According to HSE06 hybrid DFT, bertrandite Be4Si2O7(OH)2 has a calculated electronic band gap of 7.8 eV.
At the HSE06 hybrid DFT level, Ba3Ti2VO8 [P-3m1] shows a calculated electronic band gap of 3.0 eV.
According to HSE06 hybrid DFT, Li4PtRuO6 [C2] has a calculated electronic band gap of 1.9 eV.
At the r2SCAN meta-GGA level, L12 Pt3Ga [Pm-3m] shows a calculated electronic band gap of 0.0 eV.
According to HSE06 hybrid DFT, Sr2ZrSnO6 [Fm-3m] has a calculated electronic band gap of 5.9 eV.
At the HSE06 hybrid DFT level, Rb3DyHo2O6 [C2/m] (remark: 4f levels left out) shows a calculated electronic band gap of 5.1 eV.
At the r2SCAN meta-GGA level, KHg(HF2)F4 [P-1] shows a calculated electronic band gap of 1.3 eV.
According to HSE06 hybrid DFT, C13H13BrN2O3 [P-1] has a calculated electronic band gap of 5.1 eV.
At the HSE06 hybrid DFT level, Sc4NCl6 [Pbam] shows a calculated electronic band gap of 0.0 eV.
According to HSE06 hybrid DFT, Ca2MoN3 [P-1] has a calculated electronic band gap of 1.9 eV.
At the HSE06 hybrid DFT level, K2TlAcO4 [P2/m] shows a calculated electronic band gap of 2.0 eV.
According to HSE06 hybrid DFT, CdIn2TiO6 [R3] has a calculated electronic band gap of 3.6 eV.
According to HSE06 hybrid DFT, CaYNiO4 [I4mm] has a calculated electronic band gap of 0.0 eV.
At the HSE06 hybrid DFT level, Y4GeTe4 [C2/m] shows a calculated electronic band gap of 0.2 eV.
At the HSE06 hybrid DFT level, Tl2Cr2O7 [P-1] shows a calculated electronic band gap of 3.1 eV.
At the r2SCAN meta-GGA level, LaRhZn [C2/m] shows a calculated electronic band gap of 0.0 eV.
According to HSE06 hybrid DFT, Au4In3Sb3 [P3m1] has a calculated electronic band gap of 0.0 eV.
At the r2SCAN meta-GGA level, Hf2Bi [C2/m] shows a calculated electronic band gap of 0.0 eV.
According to HSE06 hybrid DFT, CsMnO2 [C2/c] has a calculated electronic band gap of 3.7 eV.
At the r2SCAN meta-GGA level, NbFeP2 [Pnma] shows a calculated electronic band gap of 0.0 eV.
According to r2SCAN meta-GGA, RhCu3 [Pm-3m] has a calculated electronic band gap of 0.0 eV.
At the r2SCAN meta-GGA level, Zr7In [Fm-3m] shows a calculated electronic band gap of 0.0 eV.
At the r²SCAN+rVV10 level, Cs2ReCl4F2 [C2/m] shows a calculated electronic band gap of 1.8 eV.
Measurements on MnPS3 (C2/m) find a band gap of 3.0 eV. At the HSE06 hybrid DFT level, MnPS3 [P-31m] shows a calculated electronic band gap of 2.9 eV.
According to HSE06 hybrid DFT, MnNb(PO4)2 [P21/m] has a calculated electronic band gap of 2.1 eV.
At the HSE06 hybrid DFT level, C32H32Br2N4Pd [P-1] shows a calculated electronic band gap of 3.7 eV.
At the HSE06 hybrid DFT level, C28H32B2N8O2S4U [P-1] shows a calculated electronic band gap of 2.7 eV.
At the HSE06 hybrid DFT level, C14H17NO6S [P-1] shows a calculated electronic band gap of 3.5 eV.
At the GW (G0W0@r²SCAN) level, ordered Ge0.5Si0.5O2 [I-4] shows a calculated electronic band gap of 8.6 eV.
According to HSE06 hybrid DFT, Ca3PbS4 [Pmmm] has a calculated electronic band gap of 2.7 eV.
According to HSE06 hybrid DFT, Ni3(O2)4 [R-3] has a calculated electronic band gap of 0.0 eV.
At the HSE06 hybrid DFT level, Li14Mn2S9 [P-3] shows a calculated electronic band gap of 3.8 eV.